First-principles data

ordered Zr₀.₅Ti₀.₅N in Pmmn by PET-MAD-S 1.6 (machine-learned potential) => atomic volume 10.9 A^3/atom
MgPb₂SSe₂ in P3m1 by LDA (VWN) => theoretical lowest direct band-gap energy E_dir 0.574 eV
BeZn₄S₄Te in R3m, uniaxial strain ε = -1.2% along [112̄0] by optB86b-vdW (remark: doubtful: the gap is so narrow that the bands may be crossed or inverted) => theoretical VBM–CBM gap 0.09 eV
Ba₃Sc₂Cu₂O₅S₂ in I4/mmm, uniaxial strain ε = -2.25% along [001] by r2SCAN50 => theoretical VBM–CBM gap 5.89 eV [measured: unstrained Ba3Sc2Cu2O5S2 (I4/mmm): band gap = 3.27 eV (powder, diffuse reflectance)]
CaNb2O6 in C2/m by HSE => theoretical VBM–CBM gap 5.27 eV
AgInSeTe in I2₁2₁2₁ by r²SCAN => atomic volume 31.0 A^3/atom
In3B2As5 in Imm2 by r2SCAN+rVV10 => theoretical VBM–CBM gap 0.20 eV
InPS₄ in I4̄, uniaxial strain ε = +1.5% along [001] by DFT-LDA => strain energy Es 0.240 meV/atom, uniaxial stress (+ tensile, − compressive) 0.247 GPa
PbSi5C2 in Amm2 by DFT-LDA (remark: doubtful: it includes the strain energy of another functional's geometry) => ΔHf 0.46 eV/atom
orthorhombic cadmium orthostannate, strained +1.2% in shear between [001] and [010] by r²SCAN => theoretical VBM–CBM gap 1.13 eV
Na₂TeI₆ in P3̄1m, same cell size and shape as Ag₂TeI₆ by rVV10 => lowest zone-center optical phonon frequency (negative if imaginary) 21.43 cm⁻¹
ordered Sc₀.₅Ga₀.₅N in P4/nmm by rSCAN => theoretical VBM–CBM gap 0.83 eV